First-principles data

AgMg3Pd(PO4)3 (space group Imma) / G0W0 with spin-orbit coupling / computed band gap 3.4 eV
silicon telluride (space group P-3) / HSE06 / computed band gap 2.6 eV; vs measured: Si2Te3 (hexagonal, P-31c): band gap 1.89 eV
Ag2Cd2P3S9 (space group C2/m) / HSE06 / computed band gap 2.8 eV
Li2CuGeS4 (space group I-42m) / r2SCAN / computed band gap 0.0 eV
Mg2PtO4 (space group Imma) / B3LYP / computed band gap 3.2 eV
SrMoS4 (space group C2/m) / HSE06 / computed band gap 1.6 eV
Ba5Ru2O10 (space group P63/mmc) / r2SCAN / computed band gap 1.3 eV
In2HfO5 (space group Pnma) / HSE06 / computed band gap 3.1 eV
BiAl3Te6 (space group P-31m) / DD-r2SCANH with spin-orbit coupling / computed band gap 1.3 eV
Pt4Ga3Ge4 (space group P63/mmc) / r2SCAN / computed band gap 0.0 eV
Sn3O4 (space group P21/c) / HSE06 / computed band gap 2.5 eV; vs measured: Sn3O4 (P21/c): band gap 2.46 eV (powder, nanostructure, UV-vis diffuse reflectance)
SrIrSb (space group P213) / r2SCAN / computed band gap 0.0 eV
lead(II) oxide (space group Pcca) / r2SCAN+rVV10 / computed band gap 2.0 eV; vs measured: PbO (phase not stated): band gap 1.9 eV (298 K)
InSbS4 (space group P2/m) / HSE06 / computed band gap 1.1 eV
K2Ni7O14 (space group P-1) / r2SCAN+U / computed band gap 0.7 eV
Be2SiC2 (space group P42/nmc) / HSE06 / computed band gap 1.7 eV
BaAu2SnSe4 (space group P-421c) / HSE06 / computed band gap 2.4 eV
ordered ZnSe0.25S0.75 (space group P3m1), start: r²SCAN / GW (G0W0 from r2SCAN) / computed band gap 3.2 eV
HfNF (space group P21/m) / r2SCAN+rVV10 / computed band gap 2.6 eV
TeO2 (space group Ia-3) / HSE06 / computed band gap 2.3 eV; vs measured: TeO2 (amorphous): optical gap 3.37 eV
ordered GeTe0.5Se0.5 (space group R3m) / HSE06 / computed band gap 0.6 eV
Hf2TiO3N2 (space group Cmc21) / HSE06 / computed band gap 3.6 eV
Ca2SnTe3 (space group P-3m1) / HSE06+D3 / computed band gap 1.1 eV
Ga2GeSe2 (space group P3m1) / HSE06 / computed band gap 1.1 eV
Ba6La3Cu6Ta3O25 (space group Pmmm) / r2SCAN / computed band gap 0.0 eV
Cs10Mg7Zn3As10 (space group P-4m2) / HSE06 / computed band gap 1.2 eV
phosphorus trioxide (space group P-1) / HSE06+D3 / computed band gap 1.9 eV
TmAuS2 (space group Pnma) / HSE06 (remark: 4f levels left out) / computed band gap 3.0 eV
Cd3ZnO4 (space group Pmn21) / r2SCAN+rVV10 / computed band gap 0.2 eV; vs measured: Cd3ZnO4 (alloy, Fm-3m): optical gap 2.8 eV
ordered Cd0.25Zn0.75S (space group Pmn21) / HSE06 / computed band gap 3.1 eV; vs measured: Cd0.25Zn0.75S (alloy, P63mc): band gap 3.2 eV (film, optical absorption)
Ni8IrAl8Si2 (space group R-3m) / r2SCAN / computed band gap 0.0 eV
Ga5IrSi3O15 (space group P21/m) / HSEsol / computed band gap 3.0 eV